formula & space group & case & method & remark & result & lab value \\
\hline
CuAu-ordered Ga₂AsP & - & under biaxial strain of -4.5% in the (001) plane & GFN1-xTB (tight binding) & - & volume 22.0 Å³ per atom & - \\
Zr₄O₇Se & Pmm2, no. 25 & - & r2SCAN meta-GGA & doubtful: it includes the strain energy of another functional's geometry & formation energy -3.34 eV per atom & - \\
CsCl-type LaHg & Pm-3m, no. 221 & - & PET-OMAD-S (machine-learned potential) & - & volume 28.2 Å³ per atom & volume 28.85 Å³/atom (diffraction) \\
KLi₂AuO₂ & I4mm, no. 107 & - & DFT (PBE) & - & lattice constant a 3.926 Å; lattice constant c 11.61 Å; density 5.230 g/cm³; mean distance to the nearest neighbour 2.123 Å; shortest distance from O to its first shell of neighbours 2.017 Å; longest distance from O to its first shell of neighbours 2.304 Å & - \\
MnCoB₂ & Pmn2₁, no. 31 & +1.2% [001] uniaxial strain & DFT (PBE) & - & longest distance from B to its first shell of neighbours 1.820 Å; mean transverse strain -0.351 % & - \\
NaLi₂CuTiSe₄ & P-42m, no. 111 & at p = 1 GPa & DFT (PBE) & - & lattice constant a 6.209 Å; lattice constant c 5.691 Å; density 3.513 g/cm³; mean distance to the nearest neighbour 2.494 Å; shortest distance from Li to its first shell of neighbours 2.593 Å; longest distance from Li to its first shell of neighbours 2.593 Å & - \\
ZrPtS2Se2 & - & sheet, +4.5% uniaxial strain along a shortest lattice vector, other dimensions held & DFT (PBEsol) & - & hole mass (harmonic mean over directions) 0.646 m_e; energy relative to the unstrained cell 17.77 meV/atom; uniaxial stress, positive in tension 3.456 N/m & - \\
HfWCo & Fmmm, no. 69 & under biaxial strain of +1.5% in the (100) plane & DFT (PBEsol) & - & volume 15.4 Å³ per atom & - \\
Cr₂WMoN₄ & P3m1, no. 156 & under biaxial strain of -1% in the (0001) plane & r2SCAN meta-GGA & - & density of states within about 0.2 eV of the Fermi level 0.509 states/eV per atom & - \\
high quartz (silica) & - & [11-20], [1-100] shear strain component = +3% & DFT (PBE) & - & mean distance to the nearest neighbour 1.623 Å; shortest distance from Si to its first shell of neighbours 1.620 Å; longest distance from Si to its first shell of neighbours 1.627 Å & - \\
Sn4Se3STe4 & - & sheet, +2% biaxial strain in its plane & DFT (PBE) & doubtful & electron affinity 6.01 eV & - \\
SbSeI (antimony selenoiodide) & Pnma, no. 62 & - & PBE+D3(BJ) & - & volume 30.7 Å³ per atom & volume 31.15 Å³/atom (diffraction) \\
NaLi7O4 & Cm & +0.5% biaxial strain in the (010) plane & HSE06@PBE & - & calculated smallest direct gap 5.965 eV & - \\
Ga₄Al₂P₃As₃ & P3m1, no. 156 & - & PBEsol0 & - & calculated band gap 2.26 eV & - \\
Zn₂SeTe & P3m1, no. 156 & - & PET-MAD-S 1.6 (machine-learned potential) & - & lowest optical phonon at the zone centre (negative if imaginary) 51.00 cm⁻¹ & - \\
GaP & R-3m & - & MACE-MPA-0 (machine-learned potential) & - & volume 20.6 Å³ per atom & GaP (F-43m): volume 20.24 Å³/atom (diffraction) \\